Computed values

compound; symmetry; system; experiment; method; remark; result
Ga₄PAs₃; I4̄2m, tetragonal; -; Ga4PAs3 (alloy, F-43m): band gap = 1.72 eV (film, photoluminescence); ωB97X; -; calculated minimum direct band gap 5.685 eV
AgGaSiSe₄; I4̄, tetragonal; -; -; DFT (PBEsol); -; Debye temperature ΘD from the average sound velocity 232.1 K
calcium peroxide; I4₁/amd, tetragonal; -; -; TASK; doubtful; density of electronic states g(E) within roughly 0.2 eV on either side of the Fermi level 0.022 states/eV per atom
strontium calcium oxide SrCa₂O₃; P3̄m1, trigonal; pressure: 6 GPa; -; DSH; -; calculated VBM–CBM gap 6.64 eV